compound, space group, case, observed, functional, theoretical smallest valence-to-conduction band gap at the same k-point [eV]
zinc-blende BN, -, +1.5% biaxial strain in the (001) plane, "BN (hexagonal (layered), P63/mmc): smallest direct gap 6.42 eV (film, 300 K, photocurrent excitation spectroscopy)", HSE06@PBE, 10.26
rutile GeO2, P42/mnm, -, "optical gap 5.35 eV (rutile, direct-allowed transition)", GW (G0W0 from PBE), 3.701
Ga2AlPSb2, I-4m2, -, -, GW (G0W0 from PBE), 1.251
Mg2CaAs2, P-3m1, +0.75% biaxial strain in the (0001) plane, -, HSE06@PBE, 2.294
K3OI, Pm-3m, -, -, GW (G0W0 from PBEsol), 2.318
zinc-blende AlP, F-43m, -, "smallest direct gap 3.6 eV (298 K, at zone centre)", GGA-PBE, 3.241
Li2O, Fm-3m, -, -, HSE, 7.133
wurtzite ZnO, P63mc, at 4 GPa, ZnO (P63mc) at ambient pressure: band gap 3.44 eV, HSE06@PBE, 2.632